DFT results

r2SCAN meta-GGA predicts that rhombohedral KNbO3 in R3m (+3% uniaxial strain along [11-20]) has an E_strain of 4.279 meV per atom and an applied uniaxial stress (σ > 0 for tension) of 4.302 GPa. PET-OMat-S (machine-learned potential) gives hexagonal MgScZn in P-62m, hexagonal a polycrystalline shear modulus in the Voigt-Reuss-Hill approximation of 30.57 GPa, a Young's modulus (Voigt–Reuss–Hill average) of 78.36 GPa, a c11 of 101.7 GPa, a c12 of 25.92 GPa, a c13 of 54.48 GPa and a c33 of 66.29 GPa. r2SCAN+D3(BJ) gives CSe in Pnma (remark: without LO-TO splitting) a highest Γ-point phonon frequency of 1061 1/cm. GGA-PBEsol gives cubic LiCuS in F-43m, cubic an effective mass of electrons of 0.20 m₀. r2SCAN meta-GGA predicts that monoclinic K2AcSbS4 in P2/m, monoclinic has a theoretical density of 4.010 g/cc, an average nearest-neighbor distance of 2.948 angstrom, an a of 7.348 angstrom, a cell length b of 4.252 angstrom, a c lattice constant of 7.756 angstrom and a cell angle beta (conventional cell) of 108.4 deg. HSE06 hybrid DFT predicts that Ni4Zn3Al in I4/mmm has a c33 of 186.0 GPa, a c44 of 116.8 GPa, a ν_VRH of 0.300, a longitudinal acoustic velocity (polycrystalline average) of 5.602 km s⁻¹, a transverse acoustic velocity v_T in polycrystalline form of 2.993 km s⁻¹ and a Debye temperature (elastic) of 437.2 K. optB86b-vdW predicts that LaLuSeS in Cm has a near-Fermi-level density of states (DOS, window half-width ≈ 0.4 eV) of 0.472 states/eV per atom. PET-MAD-S 1.6+D3(BJ) (machine-learned potential) gives cubic Ca4S3Se in Pm-3m, cubic a heat of formation of -2.52 eV per atom. HISS predicts that cubic CuAl in Pm-3m, cubic has a near-Fermi-level density of states (DOS, window half-width ≈ 0.4 eV) of 0.270 states/eV per atom and a highest Gamma-point phonon wavenumber of the calculated cell of 316.7 1/cm. MACE-MPA-0 (machine-learned potential) gives rock salt CdS in Fm-3m, cubic (-0.5% axial strain in the [111] direction) a volume per atom of 20.8 Å^3/atom. As measured, unstrained CdS (F-43m) has a volume of 24.81 Å³/atom (diffraction). HSE06 hybrid DFT gives tetragonal Al2GeS in I-42d, tetragonal ((110) plane strained biaxially by -1.5%, remaining dimensions unchanged) a computed min. direct gap of 2.044 eV, an E_strain of 5.342 meV per atom and a mean in-plane stress σ_∥ (positive = tensile) of -2.677 GPa. OFR2 gives Y2SbTe in C2/m a near-Fermi-level density of states (DOS, window half-width ≈ 0.4 eV) of 0.398 states/eV per atom.